At the DFT (LDA) level, Cu$_{6}$FeGeS$_{8}$ (F$\bar{4}$3m, #216) shows a DOS near E$_{F}$ (about ±0.4 eV) of 0.543 states/eV per atom, a spin polarisation in the vicinity of the Fermi level of 2.92 % and a highest spin moment of any atom of 2.216 μ_B.
According to DFT-PBE, Ni$_{5}$Au$_{7}$AgSn$_{3}$ (Amm2, #38) has a DOS near E$_{F}$ (about ±0.4 eV) of 0.638 states/eV per atom.
At the AM05 level, ZrTaSi (Pnma) shows a DOS near E$_{F}$ (about ±0.4 eV) of 0.547 states/eV per atom.
According to DFT (r2SCAN), MgCd2Cu2HgO6 (Cm) has a DOS near E$_{F}$ (about ±0.4 eV) of 0.227 states/eV per atom, a spin polarisation in the vicinity of the Fermi level of -73.70 % and a highest spin moment of any atom of 0.642 μ_B.
According to DFT-PBEsol, HfTi$_{2}$N$_{3}$ (C2/m, #12) (C2/m-ordered) has a DOS near E$_{F}$ (about ±0.4 eV) of 0.412 states/eV per atom.
According to DFT-PBE, Ta$_{6}$MnCoC$_{8}$ (C2/m, #12) has a DOS near E$_{F}$ (about ±0.4 eV) of 0.479 states/eV per atom.
According to PBE+D3(BJ), TaTi$_{3}$Se$_{8}$ (P$\bar{3}$m1, #164) (+3.6% equibiaxial strain in (0001), other strain components zero) has a DOS near E$_{F}$ (about ±0.4 eV) of 0.401 states/eV per atom, a strain energy of 23.72 meV per atom and a ⟨σ$_{∥}$⟩ (tension positive) of 4.935 GPa.
At the SCAN level, Pb$_{3}$CGe$_{2}$ (Cm, #8) shows a DOS near E$_{F}$ (about ±0.4 eV) of 0.256 states/eV per atom.
At the DFT (LDA) level, Ti$_{8}$CN$_{3}$ (C222, #21) (at 8 GPa) shows a DOS near E$_{F}$ (about ±0.4 eV) of 0.504 states/eV per atom.
According to DFT-PBE, SnZr$_{2}$NbO$_{8}$ (P$\bar{4}$m2, #115) (remark: doubtful) has a DOS near E$_{F}$ (about ±0.4 eV) of 0.247 states/eV per atom.
According to DFT (r2SCAN), Pt$_{5}$S$_{4}$ (P2$_{1}$/c, #14) has a DOS near E$_{F}$ (about ±0.4 eV) of 0.292 states/eV per atom.
According to DFT (r2SCAN), La$_{4}$Al$_{3}$FeO$_{12}$ (Im$\bar{3}$m, #229) (remark: doubtful) has a DOS near E$_{F}$ (about ±0.4 eV) of 0.192 states/eV per atom and a spin polarisation in the vicinity of the Fermi level of -100 %.
According to DFT-PBEsol, IrNi5Cu2Al8 (Cmmm) (+2% biaxial strain in the (001) plane) has a DOS near E$_{F}$ (about ±0.4 eV) of 0.366 states/eV per atom, a strain energy of 9.385 meV per atom and a ⟨σ$_{∥}$⟩ (tension positive) of 5.871 GPa.
According to TPSS, WMoRuO$_{9}$ (P4mm, #99) ((110) plane strained biaxially by +2%) (remark: doubtful) has a DOS near E$_{F}$ (about ±0.4 eV) of 0.328 states/eV per atom.
At the DFT-PBEsol level, Ni$_{3}$B (trinickel boride) (Pnma, #62) (at 12 GPa) shows a DOS near E$_{F}$ (about ±0.4 eV) of 0.829 states/eV per atom.
At the DFT (LDA) level, Ta$_{5}$SiC$_{6}$ (P31m, #157) shows a DOS near E$_{F}$ (about ±0.4 eV) of 0.346 states/eV per atom.
According to DFT-PBEsol, KCu4In6 (P-6m2) (on the lattice of KAu4In6) has a DOS near E$_{F}$ (about ±0.4 eV) of 0.343 states/eV per atom.
At the DFT (LDA) level, Cu$_{2}$CoSnTe$_{4}$ (C2, #5) shows a DOS near E$_{F}$ (about ±0.4 eV) of 0.651 states/eV per atom and a highest spin moment of any atom of 1.544 μ_B.
At the DFT-PBE level, Pt$_{4}$CuAl$_{10}$ (I4/mmm, #139) shows a DOS near E$_{F}$ (about ±0.4 eV) of 0.367 states/eV per atom.
According to DFT-PBE, PdNi (Imma) has a DOS near E$_{F}$ (about ±0.4 eV) of 1.453 states/eV per atom, a spin polarisation in the vicinity of the Fermi level of -63.47 % and a highest spin moment of any atom of 0.838 μ_B.
According to DFT-PBE, AgNiO$_{2}$ (silver nickelate) (P6$_{3}$/mmc, #194) has a DOS near E$_{F}$ (about ±0.4 eV) of 0.487 states/eV per atom, a spin polarisation in the vicinity of the Fermi level of 69.23 % and a highest spin moment of any atom of 0.721 μ_B. Experiment gives AgNiO2 (2H delafossite, charge-ordered tripled cell, P6322) an ordered moment of 1.552 μB (for Ni, 4 K, neutron powder diffraction).
At the DFT (LDA) level, Ge5C7 (Cm) (-1.5% biaxial strain in the (010) plane) shows a DOS near E$_{F}$ (about ±0.4 eV) of 0.140 states/eV per atom.
According to DFT (LDA), Au4In7Sn (P-43m) has a DOS near E$_{F}$ (about ±0.4 eV) of 0.306 states/eV per atom.
According to DFT-PBE, CoNi$_{3}$Si$_{8}$ (Pmmm, #47) ((001) plane strained biaxially by +1%) has a DOS near E$_{F}$ (about ±0.4 eV) of 0.224 states/eV per atom, a strain energy of 2.125 meV per atom and a ⟨σ$_{∥}$⟩ (tension positive) of 2.672 GPa.
At the DFT-PBEsol level, Hf$_{3}$Si$_{5}$C$_{4}$Ge$_{4}$ (P3m1, #156) (at 5 GPa) shows a DOS near E$_{F}$ (about ±0.4 eV) of 0.249 states/eV per atom.
At the r2SCAN+rVV10 level, GePtS2Se2 (P3m1) (remark: doubtful: the average over energy may be far from the value at the Fermi level itself, and can even change the other way) shows a DOS near E$_{F}$ (about ±0.4 eV) of 0.139 states/eV per atom.
At the DFT-PBEsol level, NbZrSn2O8 (P-4m2) (remark: doubtful) shows a DOS near E$_{F}$ (about ±0.4 eV) of 0.246 states/eV per atom.
At the WC level, HfZr2N3 (P-3m1) (-2.4% uniaxial strain along [11-20]) shows a DOS near E$_{F}$ (about ±0.4 eV) of 0.316 states/eV per atom.
At the LAK level, alpha-silver difluoride (uniaxially strained by -2% along [100]) shows a DOS near E$_{F}$ (about ±0.4 eV) of 0.521 states/eV per atom.
According to DFT (r2SCAN), YMn3V3Ge6 (P6mm) has a DOS near E$_{F}$ (about ±0.4 eV) of 0.507 states/eV per atom, a spin polarisation in the vicinity of the Fermi level of -13.01 % and a highest spin moment of any atom of 2.667 μ_B.
At the DFT-PBEsol level, Ru6Ir (P-3m1) (+1.6% biaxial strain in the (10-10) plane) shows a DOS near E$_{F}$ (about ±0.4 eV) of 0.858 states/eV per atom, a strain energy of 14.40 meV per atom and a ⟨σ$_{∥}$⟩ (tension positive) of 10.81 GPa.
At the GFN1-xTB (tight binding) level, W3VS2Se6 (Pm) shows a DOS near E$_{F}$ (about ±0.4 eV) of 0.388 states/eV per atom.